Computed values

r2SCAN predicts that a C-for-N substitution (site 4 of 6) in AlB₂N₃ [Pm, monoclinic] (on 1 of 36 sublattice sites) has a cell length a of 4.824 Å, a cell length b of 2.737 Å, a c-axis length of 6.685 Å, a mean dopant-site bond length (CN = 4) of 1.750 Å and a volume change per atom of 0.307 %.
HSE06 gives AlFeLa₂O₆ [C2/m, monoclinic] (remark: not the ground state) a cell length a of 9.436 Å, a cell length b of 5.437 Å and a c-axis length of 5.484 Å.
r2SCAN predicts that a Re-for-Zn substitution (site 1 of 3) in 6H-SZn (on 1 of 18 sublattice sites) has a cell length a of 3.811 Å, a c-axis length of 18.66 Å, a mean dopant-site bond length (CN = 4) of 2.317 Å and a volume change per atom of 0.092 %.
HSE06+D3 gives a Cd-for-Hg substitution in cinnabar (HgS) [P3₂21, trigonal] (x_Cd = 8.33%) a cell length a of 4.175 Å, a c-axis length of 9.601 Å, a mean dopant-site bond length (CN = 2) of 2.493 Å and a volume change per atom of -2.695 %.
rVV10 gives a Bi-for-Sn substitution (next to 1 S and 5 Se) in S₂Se₂SnV [Pm, monoclinic] (x_Bi = 12.5%) a cell length a of 6.596 Å, a cell length b of 3.615 Å, a c-axis length of 11.68 Å, a mean dopant-site bond length (CN = 6) of 2.879 Å and a volume change per atom of 0.940 %.
r2SCAN predicts that Ge₂LaPd₄ [P4₂/mnm, tetragonal] has a cell length a of 7.938 Å, a c-axis length of 3.939 Å, a density of 9.497 g/cm3, an average nearest-neighbor distance ⟨d_NN⟩ of 2.622 Å and a smallest interatomic separation of 2.538 Å.
r2SCAN gives a N-for-O substitution (next to 1 Ni and 3 Ti) in NiO₅Ti₂ [Cmcm, orthorhombic] (on 1 of 30 sublattice sites) a cell length a of 3.792 Å, a cell length b of 9.553 Å, a c-axis length of 9.885 Å, a mean dopant-site bond length (CN = 4) of 1.999 Å and a volume change per atom of -0.278 %.
HSE06 predicts that BaHf₂O₆Pb [Amm2, orthorhombic] has a cell length a of 8.311 Å, a cell length b of 5.870 Å and a c-axis length of 5.931 Å.
r2SCAN+D3(BJ) gives ordered GaSe₀.₇₅S₀.₂₅ [C2/m, monoclinic] a cell length a of 32.61 Å, a cell length b of 3.711 Å and a c-axis length of 6.423 Å.
r2SCAN predicts that LaPt₂Zn₃ [P6/mmm, hexagonal] has a cell length a of 5.465 Å and a c-axis length of 4.205 Å.
r2SCAN gives a sheet of ClZr a cell length a of 3.350 Å and a thickness between the outermost atoms of 6.098 Å.
PBEsol gives a W-for-Pu substitution in B₄PuRu [Cmmm, orthorhombic] (on 1 of 4 sublattice sites) (remark: not the ground state) a cell length a of 7.258 Å, a cell length b of 9.299 Å, a c-axis length of 3.406 Å, a mean dopant-site bond length (CN = 18) of 2.707 Å and a volume change per atom of -3.406 %.
r2SCAN gives MnCoAl12 [Amm2] a cell length a of 8.679 Å, a cell length b of 7.399 Å and a c-axis length of 6.436 Å.
r2SCAN gives V substituting for Si in FeSi2 [P4/mmm] (1 in 16) a cell length a of 2.675 Å, a c-axis length of 5.168 Å, a mean dopant-site bond length (CN = 5) of 2.418 Å and a volume change per atom of 0.901 %.
PBEsol gives CdNa₂Sb₂Yb [Pmc2₁, orthorhombic] a cell length a of 4.611 Å.
r2SCAN gives Cd₃Hg₂Se₄Te [P1, triclinic] a cell length a of 4.417 Å, a cell length b of 6.212 Å and a c-axis length of 11.67 Å.
r2SCAN predicts that a N-for-O substitution (site 5 of 6) in CdO₆Zn₅ [Cm, monoclinic] (x_N = 8.33%) has a cell length a of 17.13 Å, a cell length b of 3.290 Å, a c-axis length of 5.668 Å, a mean dopant-site bond length (CN = 4) of 1.955 Å and a volume change per atom of 0.086 %.
r2SCAN gives a Co-for-Ru substitution in NiRuSn₂Ta₂ [I4̄2d, tetragonal] (on 1 of 4 sublattice sites) a cell length a of 6.047 Å, a c-axis length of 12.07 Å, a mean dopant-site bond length (CN = 8) of 2.588 Å and a volume change per atom of -1.597 %.
r2SCAN predicts that SnSi7C8 [Fmm2] has a cell length a of 6.278 Å, a cell length b of 12.57 Å and a c-axis length of 8.867 Å.
r2SCAN gives an In-for-Pd substitution (4-fold site) in Ge₄Pd₃RhY₂ [C222, orthorhombic] (on 1 of 9 sublattice sites) a cell length a of 5.800 Å, a cell length b of 5.838 Å, a c-axis length of 10.81 Å, a mean dopant-site bond length (CN = 4) of 2.651 Å and a volume change per atom of 1.644 %.
r2SCAN gives a Cu-for-Ga substitution in CaGaRh₂Si [P4/nmm, tetragonal] (on 1 of 6 sublattice sites) a cell length a of 4.125 Å, a c-axis length of 9.996 Å, a mean dopant-site bond length (CN = 4) of 2.530 Å and a volume change per atom of -0.568 %.
r2SCAN gives Al₆Cu [Fmmm, orthorhombic] a cell length a of 3.965 Å, a cell length b of 3.971 Å, a c-axis length of 26.89 Å, a density of 3.538 g/cm3, an average nearest-neighbor distance ⟨d_NN⟩ of 2.712 Å and an average bond length from Cu to its 12 closest atoms of 2.661 Å.
r2SCAN predicts that a F-for-C substitution (next to 6 W) in C₂N₃Ti₂W₃ [P3m1, trigonal] (on 1 of 8 sublattice sites) has a cell length a of 2.903 Å, a c-axis length of 14.18 Å and a volume change per atom of 1.139 %.
r2SCAN+D3(BJ) predicts that Zn2In2S5 [R3m] has a cell length a of 3.863 Å and a c-axis length of 45.42 Å. When it is measured, a = 3.85, c = 46.27 Å (IIIa, 300 K).
r2SCAN gives a Sb-for-Te substitution (site 2 of 4) in Cd₅Hg₃Se₂Te₆ [Pmm2, orthorhombic] (on 1 of 12 sublattice sites) a cell length a of 4.582 Å, a cell length b of 18.44 Å, a c-axis length of 6.369 Å, a mean dopant-site bond length (CN = 4) of 2.760 Å and a volume change per atom of -0.341 %.
PBEsol predicts that CaO₅V₂ [Pmmn, orthorhombic] has a cell length a of 3.556 Å, a cell length b of 11.27 Å and a c-axis length of 4.883 Å. In experiments on it, a = 3.6 Å (X-ray diffraction, on the paper's own axes).
r2SCAN gives Rh substituting for Ge in ilmenite-type ZnGeO3 [R-3] (1 in 8) a cell length a of 4.991 Å, a c-axis length of 13.84 Å, a mean dopant-site bond length (CN = 6) of 1.990 Å and a volume change per atom of 0.875 %.
r2SCAN+D3(BJ) predicts that a Nb-for-Ta substitution in S₂TaTe₂Zr [P3m1, trigonal] (on 1 of 4 sublattice sites) has a cell length a of 3.665 Å, a c-axis length of 12.76 Å, a mean dopant-site bond length (CN = 3) of 2.534 Å and a volume change per atom of 0.056 %.
r2SCAN predicts that ScIn2Ga3N6 [P3m1] has a cell length a of 3.359 Å and a c-axis length of 16.30 Å.
PBEsol gives Ag₂CoSe₈Sn₃ [R3̄m, rhombohedral] a cell length a of 7.814 Å and a c-axis length of 18.81 Å.
r2SCAN gives Au₃Cu₇Ga₄ [P1̄, triclinic] a cell length a of 4.079 Å, a cell length b of 6.469 Å and a c-axis length of 8.094 Å.
r2SCAN predicts that a Sb-for-Se substitution (6-fold site) in BaMnSe₃Zn [Cmcm, orthorhombic] (on 1 of 18 sublattice sites) (remark: not the ground state) has a cell length a of 4.111 Å, a cell length b of 14.15 Å, a c-axis length of 10.46 Å, a mean dopant–nearest-neighbour distance of 2.576 Å and a volume change per atom of 0.919 %.